Simulation summary

Compound & Symmetry & Case & Theory & K0 [GPa] & expt. \\
\hline
CdAlInSe₄ & #82 & - & PET-OMAD-S (machine-learned potential) & 32 & - \\
calcium hydride & #225 & - & DFT (LDA) & 50 & - \\
ZrHfN2 & P-6m2 & - & DFT-r2SCAN & 267 & - \\
B3 zinc oxide & - & - & DFT-PBEsol & 145 & ZnO (zincite, P63mc): bulk modulus = 142.6 GPa (single crystal, 298 K, adiabatic, constant electric field) \\
hexagonal cadmium sulfide & - & - & DFT-PBEsol & 61 & bulk modulus = 62 GPa \\
half-Heusler TiNiSi & - & - & DFT (LDA) & 182 & - \\
gamma-lithium metaborate & - & +1.5% biaxial strain in the (001) plane & DFT-PBEsol & 154 & - \\
rock-salt titanium carbide & #225 & at 12 GPa & DFT-PBEsol & 316 & TiC (Fm-3m): bulk modulus = 247 GPa (initial value from lattice parameter compression, shock-based marker pressure scale, high-pressure X-ray diffraction) \\
niobium arsenide & #194 & - & DFT-r2SCAN & 156 & NbAs (tetragonal, I41md): bulk modulus = 180 GPa (high-pressure XRD) \\
MgTiSe3 & R-3 & - & DFT-PBEsol & 64 & - \\
NaH & Fm-3m & - & PET-OMAD-S (machine-learned potential) & 22 & bulk modulus = 19 GPa (NaCl) \\
AlBPSb & #156 & +1.6% uniaxial strain along [0001] & DFT-PBEsol & 86 & - \\